Simulation summary

nickel bismuth sulfide (Ni2BiS) (space group Pmma) was studied in r2SCAN+rVV10, where its volume equals 17.6 Å³ per atom.

The (311) surface of Ti3NiAl2N (space group Fd-3m) (no spin) was studied in r2SCAN, where its surface energy equals 2.44 J/m².

Experimentally, AgInSe2 (I-42d) has a density of 5.81 g/cm³ (chalcopyrite, X-ray) and a cohesive energy of 3.122 eV per atom (mass spectrometry). Within r2SCAN, chalcopyrite AgInSe2 is found to have a density of 5.63 g/cm³, an energy above competing phases of -34 meV/atom and a cohesive energy of 3.12 eV/atom.

When SnO (P4/nmm) is measured, the volume is 17.46 Å³/atom (diffraction). Within HSE06+D3, SnO (space group Cmce) is found to have a volume of 16.8 Å³ per atom.

Within r2SCAN, the (001) surface plane of hafnium titanium arsenide (HfTiAs) (space group I4/mmm) (slab: large) is found to have an adsorption energy of F by r2SCAN of -2.697 eV.

Within r2SCAN, intermetallic Zr2Ni3Rh3 (space group Pmmm) is found to have a bulk modulus of 202 GPa.

The (10-10) surface plane of intermetallic GdMgIn (space group P-62m) was studied in r2SCAN, where its surface energy equals 1.17 J/m².

Within r2SCAN, intermetallic Ti3Nb2Ga3 (space group P63/mcm) is found to have a formation energy of -0.42 eV per atom.

LiBiBr4 (space group P2/c) was studied in r2SCAN, where its shear modulus equals 8 GPa and its Young's modulus equals 21 GPa.

Measurements on O3SrTi (Pm-3m) find a band gap of 3.2 eV (bulk). Within HSE06, cubic O3SrTi (space group Pm-3m) is found to have a calculated band gap of 3.36 eV.

Within HSE06+D3, InSb3Se6 (space group P21/m) is found to have a calculated band gap of 0.85 eV.

lithium copper manganese oxide (Li4Cu3Mn5O16) (space group C2/m) was studied in r2SCAN, where its density equals 4.57 g/cm³, its cohesive energy equals 4.64 eV/atom and its states at Fermi level equals 0.171 per eV per atom.